{"compound": "Ru2NiAl2", "space_group": "I4mm", "system": "-2.4% uniaxial strain along [001]", "method": "PBEsol", "calculated energy gap [eV]": 0.00}
{"compound": "Ba2CuO2Cl2", "space_group": "I4/mmm, tetragonal", "method": "r2SCAN", "mean density of states in a window of roughly ±0.2 eV centred on E_F [states/eV per atom]": 0.126}
{"compound": "Zr2SnSe6", "space_group": "P-31m", "method": "PET-OMat-S+D3(BJ) (machine-learned potential)", "bulk modulus B [GPa]": 37}
{"compound": "VIrRhCo", "space_group": "Pmmm, orthorhombic", "system": "under 4 GPa", "method": "WC", "mean density of states in a window of roughly ±0.2 eV centred on E_F [states/eV per atom]": 0.614, "average band velocity magnitude at E_F [10⁵ m/s]": 4.133}
{"compound": "SnC2N2Se2", "space_group": "P-1, triclinic", "system": "under 1 GPa", "method": "evGW0@r2SCAN", "calculated E_g (direct) [eV]": 3.571}
{"compound": "Hf4WSe5Te5", "space_group": "P3m1, trigonal", "method": "HSE06", "calculated energy gap [eV]": 0.00}
{"compound": "Li4In2Al2Se3S5", "space_group": "P1, triclinic", "method": "PET-MAD-S 1.6+D3(BJ) (machine-learned potential)", "lowest zone-center optical phonon frequency (negative if imaginary) [1/cm]": 55.71}
{"compound": "Mg2ZnAs2", "space_group": "Ibam, orthorhombic", "method": "PET-OMAD-S (machine-learned potential)", "average volume per atom [Å3/atom]": 19.4}
{"compound": "Ti2CuAl2", "space_group": "I4mm", "method": "PET-MAD-S 1.6 (machine-learned potential)", "average volume per atom [Å3/atom]": 15.0}
{"compound": "TiRuSb2O8", "space_group": "Amm2, orthorhombic", "method": "SevenNet-0 (machine-learned potential)", "lowest zone-center optical phonon frequency (negative if imaginary) [1/cm]": -44.66}
{"compound": "NbAs2", "space_group": "C2/m", "system": "started as C2/m", "method": "MACE-MPA-0 (machine-learned potential)", "E_f [eV/atom]": -0.55}
{"compound": "C10H8Cl2CuI2N2", "space_group": "P-1, triclinic", "system": "[100] axis strained uniaxially by +1.5%", "method": "PBEsol+DMFT", "largest screened d-shell local moment in the paramagnetic phase [μ_B]": 0.705, "largest instantaneous d-shell magnetic moment [μ_B]": 0.858}
{"compound": "ordered Zr3Ge0.5Si0.5", "space_group": "P-6m2, hexagonal", "method": "PET-OMAD-S (machine-learned potential)", "E_f [eV/atom]": -0.44}
{"compound": "DyTi2InGa3", "space_group": "Fmm2", "system": "+1.8% shear strain between [001] and [010]", "method": "PBEsol", "remark": "doubtful: the cells may be in different spin or electronic states, so their differences needn't come from the stated change", "strain energy per atom [meV/atom]": -0.968}
{"compound": "ordered SnSe0.25S0.75", "space_group": "Pm, monoclinic", "method": "rev-vdW-DF2", "calculated energy gap [eV]": 0.34, "experiment": "SnSe0.25S0.75 (alloy, orthorhombic, Pnma): smallest direct gap 1.2 eV (film, UV-Vis transmission)"}
{"compound": "Cr2Co3Cu", "space_group": "P4/mmm, tetragonal", "method": "OFR2", "mean density of states in a window of roughly ±0.2 eV centred on E_F [states/eV per atom]": 1.125, "spin polarization near the Fermi level [%]": -26.43, "highest spin moment of any atom [μ_B]": 0.653}